Computed values

Cu3Au-type Pt3In, -1.6% strain applied along the [110] axis / DFT-PBEsol / V/N: 16 Å^3/atom [experiment: unstrained Pt3In (Pm-3m): volume = 15.86 Å³/atom (diffraction)]
BeCu3Te4 (P-43m) / DFT-r2SCAN / V/N: 24 Å^3/atom
Ag2HgSiSe4 (Pmn21) / DFT-r2SCAN / formation enthalpy: -0.3 eV per atom
Nb2MoReSe8 (P3m1, trigonal) / DFT (LDA) / mean density of states in a window of roughly ±0.4 eV centred on E_F: 0.539 states/eV per atom
Sc3FeN (Pm-3m, cubic) / MN15-L / mean density of states in a window of roughly ±0.2 eV centred on E_F: 0.509 states/eV per atom / spin polarization ratio near the Fermi energy: 14.39 % / maximum site-projected spin moment: 3.131 μ_B
Zr2NiSbP (P63/mmc) / PBEsol+DMFT / highest long-lived on-site d-electron moment in the paramagnetic (PM) phase: 0.036 μ_B / largest instantaneous d-shell magnetic moment: 0.985 μ_B / quasiparticle mass enhancement: 1.035
LuScSi2 (Amm2) / DFT-PBEsol / transverse sound velocity v_t of the polycrystalline aggregate: 3.414 km s⁻¹ / Θ_D (elastic): 425.1 K
TaIr5 (C2/m, monoclinic), using the TaPt5 cell parameters / r2SCAN+rVV10 / mean density of states in a window of roughly ±0.2 eV centred on E_F: 0.862 states/eV per atom
InLiO2 (P63/mmc), on the lattice of YLiO2 / SCAN (remark: doubtful) / harmonic average of the effective mass of holes over crystal directions: 2.042 m_e
K2TaBr6 (Fm-3m, cubic), +2.4% strain applied along the [110] axis / DFT-r2SCAN / calculated E_gap: 0.0 eV
Y6In3O2 (I4/mmm, tetragonal) / DFT-r2SCAN / lattice parameter a: 4.686 Å / c-axis length: 24.66 Å / density ρ: 5.580 g/cm3 / mean nearest-neighbour (NN) spacing: 2.578 Å
YPdSi (P63/mmc) / rev-vdW-DF2 / V/N: 19 Å^3/atom
hexagonal TiB2, +2.4% strain applied along the [11-20] axis / DFT-r2SCAN / lattice parameter a: 3.040 Å / c-axis length: 3.207 Å / density ρ: 4.440 g/cm3 / mean nearest-neighbour (NN) spacing: 1.954 Å / minimum first-shell distance around Ti: 2.368 Å / maximum first-shell bond length around titanium: 2.394 Å [experiment: unstrained TiB2 (hexagonal, P6/mmm): a = 3, c = 3.2 Å, density = 4520 kg/m³]
Au2Pt7 (P-31m) / DFT (LDA) / lowest optical phonon frequency at Γ (imaginary shown as negative): 66.24 cm⁻¹
Ge3Pb4C5 (P3m1, trigonal) / LAK / mean density of states in a window of roughly ±0.4 eV centred on E_F: 0.290 states/eV per atom
TaGeBi (P4/nmm, tetragonal), using the TaGeSb cell parameters / vdW-DF3-opt2 / calculated E_gap: 0.0 eV
FeCoMnNi (P2/m, monoclinic), using the FeCoPtNi cell parameters / DFT (LDA) / mean density of states in a window of roughly ±0.2 eV centred on E_F: 1.819 states/eV per atom / Fermi velocity averaged over the Fermi surface: 1.964 10⁵ m/s / spin polarization ratio near the Fermi energy: 11.08 % / maximum site-projected spin moment: 2.372 μ_B
LiSbS2 (Pnma, orthorhombic) / r2SCAN+D3(BJ) / formation enthalpy: -0.9 eV per atom
B20 CoSi / DFT-r2SCAN / lattice parameter a: 4.383 Å / density ρ: 6.864 g/cm3 / mean nearest-neighbour (NN) spacing: 2.293 Å / minimum first-shell distance around Si: 2.293 Å / maximum first-shell bond length around silicon: 2.712 Å [experiment: a = 4.445 Å (B20 cubic, 300 K, powder XRD), density = 6.65 g/cm³ (cubic)]
C24H20ClNO2Te2 (P-1, triclinic) / rVV10 / V/N: 11 Å^3/atom
Si5C3Ge2 (P3m1, trigonal) / rev-vdW-DF2 / formation enthalpy: 0.3 eV per atom
SrZn3Ga (I4mm, tetragonal) / MS2 (remark: doubtful: it includes the strain energy of another functional's geometry) / formation enthalpy: -0.3 eV per atom
C10H6Ga2F4N4 (C2/m), +1.5% uniaxial strain along [001] / r2SCAN+D3(BJ) / lattice parameter a: 10.45 Å / unit-cell parameter b: 9.313 Å / c-axis length: 6.319 Å / density ρ: 2.162 g/cm3 / mean nearest-neighbour (NN) spacing: 1.308 Å / minimum first-shell distance around F: 1.761 Å
Ta6W (C2/m, monoclinic), (010)-plane biaxial strain: +4.5% / EAM (force field) / V/N: 18 Å^3/atom
CrNi6As (P4/mmm), on the lattice of CrNi6Sb / DFT-r2SCAN / mean nearest-neighbour (NN) spacing: 2.547 Å / As-site bond length averaged over the 12 nearest neighbours: 2.550 Å
Mn3Fe3Co2Pd2 (P4mm, tetragonal) / PET-OMat-S (machine-learned potential) (remark: without LO-TO splitting) / highest Γ-point phonon frequency: 262 cm⁻¹
PdSnTeSe3 (P2_1, monoclinic) / DFT-r2SCAN / calculated E_gap: 0.2 eV
Y6Cu4AgAu (I4/mmm, tetragonal) / DFT-r2SCAN / mean density of states in a window of roughly ±0.4 eV centred on E_F: 0.623 states/eV per atom / G_H: 33.00 GPa / VRH-averaged elastic modulus E: 86.67 GPa / C11: 121.6 GPa / C12: 50.43 GPa / C13: 57.84 GPa
Hf2SnS4Te2 (P3m1, trigonal), (0001)-plane biaxial strain: -1.6% / r2SCAN+D3(BJ) / V/N: 25 Å^3/atom
Mg6Pt2Ag (P-3m1) / DFT-PBEsol / V/N: 17 Å^3/atom
Ca2Al3Ga5 (Amm2, orthorhombic) / optPBE-vdW / V/N: 21 Å^3/atom
CaLa2HfO6 (P-6m2) / DFT (LDA) / formation enthalpy: -3.5 eV per atom